Computed values

Q: What does PBEsol give for CuAlAsCl in R3m (-1.2% biaxial strain in the (0001) plane)?
A: The lattice constant a is 3.907 Å, the unit-cell edge length c is 19.01 Å, the mass density is 3.983 g cm⁻³, the average nearest-neighbour interatomic distance is 2.326 Å, the shortest Al–X distance (X in the first shell) is 2.347 Å and the longest Al–neighbour distance in the first coordination sphere is 2.381 Å.

Q: What does PBEsol give for AlMgB2C2 in Pmm2, No. 25?
A: The lattice constant a is 2.587 Å, the lattice parameter b is 4.932 Å, the unit-cell edge length c is 4.962 Å, the mass density is 2.542 g cm⁻³ and the average nearest-neighbour interatomic distance is 1.848 Å.

Q: What does r²SCAN give for AuScGe in P63mc, No. 186?
A: The mean atomic volume is 18.7 Å3/atom.
Experimentally, it has a volume of 18.34 Å³/atom (diffraction).

Q: What does PBE give for ordered Sn0.75Si0.25 in P3m1, No. 156 (uniaxial strain ∥ [0001]: -2.25%)?
A: The N(E) within ~0.2 eV of EF is 0.085 states/eV per atom, the strain energy Es is 4.770 meV atom⁻¹ and the uniaxial stress σ (positive in tension) is -2.116 GPa.

Task: estimate the HSE06@PBE result for SnBaO3 in Imma, No. 74 (uniaxial strain ∥ [001]: +1.6%).
Answer: theoretical minimum vertical band gap 2.405 eV
Experiment gives unstrained SnBaO3 (cubic perovskite, Pm-3m) a smallest direct gap of 3.57 eV (single crystal, 300 K, STEM-EELS).

Q: What does mBJ give for Al3InPAs3 in Pm, No. 6?
A: The theoretical E_gap is 1.73 eV.

Q: What does SevenNet-l3i5 (machine-learned potential) give for hcp Al (-0.8% equibiaxial strain in (0001)) (remark: without LO-TO splitting)?
A: The top zone-centre optical mode is 256 cm^-1.

Task: estimate the PET-OMAD-S (machine-learned potential) result for Ba3Al2Si2 in Immm (+3% biaxial strain in the (010) plane).
Answer: strain energy Es 11.57 meV atom⁻¹ and average in-plane stress (σxx + σyy)/2 (tensile > 0) 1.920 GPa